compound	space group	case	theory	remark	result	measured
cubic Ba2TiMoO6	Fm-3m	-	PET-OMat-S (machine-learned potential)	-	volume 13.6 Å³/atom	-
cubic Fe (iron)	Fm-3m	-	DFT (PBEsol)	doubtful	bulk modulus 320 GPa	Fe (α, Im-3m): bulk modulus = 168 GPa (300 K)
hexagonal Co3Ir	P-6m2	-	DFT-LDA	-	density of states within about 0.2 eV of the Fermi level 1.364 states/eV per atom; mean Fermi velocity 2.558 10⁵ m/s; spin polarisation near the Fermi level 5.23 %; largest spin moment on one atom 1.583 μB	-
PdSeO3	-	sheet, -1.5% biaxial strain in its plane	DFT-LDA	doubtful: it includes the strain energy of another functional's geometry	energy relative to the unstrained cell -1.372 meV/atom	-
monoclinic Mg3Zn5S8	Pm	-	DFT (PBEsol)	-	formation energy -1.03 eV/atom	-
Sn2SSe	-	sheet	LAK	-	electron affinity 2.81 eV	-
Ta3Nb3CN5	Cm	-	MACE-MPA-0 (machine-learned potential)	-	lowest optical phonon at the zone centre (negative if imaginary) 106.6 cm⁻¹	-
MnCoPd	P3m1	-	DFT (PBE)	-	volume 13.6 Å³/atom	-
hexagonal WReSe4	P-6m2	-	DFT-LDA	doubtful: it includes the strain energy of another functional's geometry	formation energy -0.35 eV/atom	-
1T-TiSe2	P-3m1	at 1 GPa	LDA (VWN)	-	computed band gap 0.00 eV	TiSe2 (P-3m1) at ambient pressure: band gap = 0.07 eV
orthorhombic GaAl4As5	Imm2	-	PBE+D3(BJ)	-	formation energy -0.39 eV/atom	-
rhombohedral MgRuP2	R3m	external pressure of 4 GPa	DFT (PBE)	-	change in volume -4.351 %	-
tetragonal AlTaO4 (aluminium tantalate)	I41/amd	-	MACE-MPA-0 (machine-learned potential)	-	bulk modulus 236 GPa	-
scheelite strontium tungstate	-	biaxial ε∥ = -4.5%, (001) plane	WC	doubtful	electron effective mass 3.57 m_e	-
anatase (titania)	-	-	PBEsol+D3(BJ)	without LO-TO splitting	highest zone-center phonon 629 cm-1	highest zone-centre phonon = 639 cm⁻¹ (anatase, powder, Raman)
tetragonal CdLaYO4	I4mm	-	SevenNet-0 (machine-learned potential)	without LO-TO splitting	highest zone-center phonon 649 cm-1	-